{"compound": "rhombohedral MgHfBi2", "space_group": "R-3m", "method": "LDA", "N(E) within ~0.2 eV of EF [states/eV per atom]": 0.378, "⟨vF⟩ [10⁵ m/s]": 5.403}
{"compound": "hexagonal Co4InBi", "space_group": "P-6m2", "method": "PBE", "N(E) within ~0.2 eV of EF [states/eV per atom]": 1.690, "spin polarization near the Fermi level [%]": -66.32, "largest atomic spin magnetic moment [μ_B]": 1.436}
{"compound": "WMoN2", "space_group": "Pmm2", "system": "-0.5% uniaxial strain along [001]", "method": "PBE", "N(E) within ~0.2 eV of EF [states/eV per atom]": 0.531, "⟨vF⟩ [10⁵ m/s]": 5.372, "elastic strain energy [meV atom⁻¹]": 0.426, "axial stress under uniaxial loading (tensile positive) [GPa]": -2.584}
{"compound": "tetragonal HfNb4N5", "space_group": "I4/mmm", "method": "r2SCAN", "N(E) within ~0.2 eV of EF [states/eV per atom]": 0.349}
{"compound": "trigonal ordered GeS1.5Te0.5", "space_group": "P3m1", "method": "vdW-DF-C09", "N(E) within ~0.2 eV of EF [states/eV per atom]": 0.361}
{"compound": "β1-Cu3Al", "space_group": "Fm-3m", "method": "PBEsol", "N(E) within ~0.2 eV of EF [states/eV per atom]": 0.265, "⟨vF⟩ [10⁵ m/s]": 11.81, "ΔE relative to Pmmm [meV atom⁻¹]": -28.13}
{"compound": "cubic gadolinium nitride", "space_group": "Fm-3m", "method": "r2SCAN", "N(E) within ~0.2 eV of EF [states/eV per atom]": 0.029, "spin polarization near the Fermi level [%]": 99.95, "largest atomic spin magnetic moment [μ_B]": 6.791, "experimental value": "GdN (Fm-3m): ordered moment = 7 μB (film, 79.4 nm, for Gd, SQUID saturation magnetisation)"}
{"compound": "Heusler Ni2MnSn", "system": "+1.6% (111) biaxial strain", "method": "LDA", "N(E) within ~0.2 eV of EF [states/eV per atom]": 0.700, "⟨vF⟩ [10⁵ m/s]": 4.040, "spin polarization near the Fermi level [%]": -30.58, "largest atomic spin magnetic moment [μ_B]": 3.249, "elastic strain energy [meV atom⁻¹]": 6.670, "⟨σ∥⟩ (tension positive) [GPa]": 5.233}
{"compound": "AuFeOS", "space_group": "R3m", "system": "-1.2% biaxial strain in the (0001) plane", "method": "rev-vdW-DF2", "remark": "doubtful: the average over energy may be far from the value at the Fermi level itself, and can even change the other way", "N(E) within ~0.2 eV of EF [states/eV per atom]": 0.437, "⟨vF⟩ [10⁵ m/s]": 2.762, "spin polarization near the Fermi level [%]": -24.48}
{"compound": "rhombohedral Cu3Rh", "space_group": "R-3m", "system": "constrained to the Ru3Rh lattice", "method": "PBE", "N(E) within ~0.2 eV of EF [states/eV per atom]": 0.759, "⟨vF⟩ [10⁵ m/s]": 3.976, "ħω_p (directional average) [eV]": 6.234, "intraband plasma frequency ωp (E ∥ ab) [eV]": 6.524, "intraband plasma frequency ωp (E ∥ c) [eV]": 5.611, "⟨ρλ⟩ (orientational average) [10⁻¹⁶ Ω m²]": 8.208}
{"compound": "cubic indium monotelluride", "space_group": "Fm-3m", "system": "under 2 GPa", "method": "LAK", "N(E) within ~0.2 eV of EF [states/eV per atom]": 0.481}
{"compound": "hexagonal LaRu3Si2", "space_group": "P6/mmm", "method": "PBE", "N(E) within ~0.2 eV of EF [states/eV per atom]": 1.007}